According to r2SCAN+D3(BJ), C16H10ZnN4S4 in C2 (-1% biaxial strain in the (010) plane) has a volume of 11.9 Å³/atom.

At the LDA level, ZrTlAl2 in P4/mmm shows a volume of 18.6 Å³/atom.

According to OFR2, Zr₂Al₂TeSe in P4mm has a volume of 21.6 Å³/atom.

According to MACE-MPA-0+D3(BJ) (machine-learned potential), C₄H₆I₂N₂Zn in Cmcm has a volume of 17.5 Å³/atom. Experiment gives it a volume of 17.37 Å³/atom (220 K, diffraction).

At the PBEsol level, Cu2Ni3Sn2 in C2/m (at 6 GPa) shows a volume of 14.7 Å³/atom.

At the PET-MAD-S 1.6 (machine-learned potential) level, RhCu₇ intermetallic in Fm3̄m shows a volume of 11.9 Å³/atom.

According to TM, HgTa2O6 in P42/mnm (-1.5% biaxial strain in the (001) plane) has a volume of 12.7 Å³/atom.

According to rVV10, the iron niobium fluoride FeNbF₆ in Fm3̄m (at a pressure of 4.5 GPa) has a volume of 15.8 Å³/atom. When FeNbF6 (R-3) at ambient pressure is measured, the volume is 14.92 Å³/atom (diffraction).

At the r²SCAN level, AlSiSb in P-3m1 shows a volume of 26.5 Å³/atom.

At the PBEsol level, V₉MoW intermetallic in Cm (at a pressure of 3 GPa) shows a volume of 13.2 Å³/atom.

According to PET-OMAD-S+D3(BJ) (machine-learned potential), chalcopyrite silver indium ditelluride has a volume of 31.9 Å³/atom. In experiments on it, the volume is 33.02 Å³/atom (diffraction).

According to r2SCAN+SOC, PtPd₂Au intermetallic in P4/mmm has a volume of 15.6 Å³/atom.